crystal & symmetry & case & method & remark & theoretical lowest direct bandgap [eV] & measured \\
\hline
CsO & Immm & at 1 GPa & GLLB-SC & - & 4.754 & - \\
stishovite (silica) & P4$_2$/mnm & - & AM05 & - & 5.180 & optical gap 8.75 eV (single crystal, 290 K, optical absorption threshold) \\
hexagonal aluminum monosulfide & P6$_3$mc & - & LDA & - & 2.319 & - \\
ZrTiS4 & P21/m & - & B3LYP & - & 1.931 & - \\
rhombohedral RbGeI3 & R3m & - & GW (G₀W₀@PBE) & - & 0.698 & - \\
ZnGeTi2O6 & R3 & -2% biaxial strain in the (0001) plane & HSE03 & - & 2.387 & - \\
Ga5AlP4As2 & Cm & -3% biaxial strain in the (100) plane & HSE06@PBE & - & 2.118 & - \\
orthorhombic SnHf$_3$O$_8$ & Amm2 & - & HSEsol & - & 4.596 & - \\
hexagonal titanium dioxide & P6$_4$22 & - & HSE03 & - & 4.913 & TiO2 (anatase, I41/amd): smallest direct gap 3.98 eV (experiment quoted from earlier work) \\
trigonal ordered Cs$_{0.5}$Li$_{1.5}$S & P$\bar{3}$m1 & -2% biaxial strain in the (0001) plane & r2SCAN & - & 3.316 & - \\
In2GaB3N6 & Cm & - & revTPSS & - & 1.410 & - \\
SnSi3C4 & P-43m & -0.5% uniaxial strain along [111] & PBE0@PBE & - & 3.130 & - \\
aluminum arsenide & - & on the lattice of GaAs & GW (G₀W₀@PBE) & - & 3.054 & unstrained AlAs (zincblende, F-43m): smallest direct gap 3.03 eV (300 K, excitonic gap, high impurity content, photoluminescence) \\
wurtzite aluminum antimonide & P6$_3$mc & - & mBJ & - & 1.488 & AlSb (zincblende, F-43m): smallest direct gap 2.4 eV \\
tetragonal ZrHfSr$_2$O$_6$ & I4/m & - & LDA & - & 3.769 & - \\
tetragonal Al$_2$YLaO$_6$ & P4/mmm & - & TPSS & - & 3.585 & - \\
zinc telluride & - & +1% biaxial strain in the (110) plane & WC & - & 1.071 & unstrained ZnTe (F-43m): band gap 2.26 eV (298 K) \\
trigonal AlGa$_4$InN$_6$ & P3m1 & - & GW (G₀W₀@PBE) & - & 2.021 & - \\
monoclinic SnGe$_2$Si$_3$N$_8$ & Pm & +1.2% biaxial strain in the (010) plane & PBE & - & 2.130 & - \\
Ge3As4 & P-43m & - & PBE0 & doubtful: the step to a band edge, which was taken from another method's bands, may not hold here & 1.325 & - \\
zinc-blende InP & F-43m & - & GW (G₀W₀@PBE) & - & 1.210 & band gap 1.34 eV (zinc blende, 300 K) \\
monoclinic ordered WS$_{1.75}$Se$_{0.25}$ & Pm & - & r2SCAN & - & 1.510 & - \\
monoclinic Al$_2$In$_4$As$_3$Sb$_3$ & C2 & on the lattice of In4Ga2As3Sb3 & RPBE & - & 0.235 & - \\
rhombohedral ordered Mg$_{0.4}$Zn$_{0.6}$O & R3m & -2.25% biaxial strain in the (11-20) plane & PBE+D3(BJ) & - & 1.237 & Mg0.4Zn0.6O (alloy, wurtzite, P63mc): optical gap 4.35 eV (film, 298 K, approximate, excitonic absorption edge, barrier layers, optical transmittance) \\
hexagonal carbon dioxide & P6$_2$22 & at 6 GPa & HSE06 & - & 8.790 & - \\
tetragonal Sn$_2$LaKO$_6$ & P4/mmm & - & PBE0@PBE & - & 4.406 & - \\
W2S3Se & P-3m1 & +2.4% biaxial strain in the (0001) plane, other dimensions held & PBE+D3(BJ) & - & 1.396 & - \\
rhombohedral MgSrS$_2$ & R$\bar{3}$m & +1% uniaxial strain along [11-20] & HSE06@PBE & - & 4.031 & - \\
B1 lithium hydride & - & - & LDA (VWN) & - & 2.598 & - \\
cubic ordered Ga$_{0.25}$Al$_{0.75}$N & P$\bar{4}$3m & -3% biaxial strain in the (001) plane & SCAN & - & 3.859 & Ga0.25Al0.75N (alloy, wurtzite, P63mc): band gap 5.25 eV (film, 300 K, deep-UV photoluminescence) \\
tetragonal ordered Hf$_{0.5}$Ti$_{0.5}$O$_2$ & P$\bar{4}$2$_1$m & - & GW (G₀W₀@PBE) & - & 3.992 & - \\
tetragonal Pb$_3$S$_2$Se & I4/mmm & +2.4% biaxial strain in the (001) plane & HSE06@PBE & - & 0.899 & - \\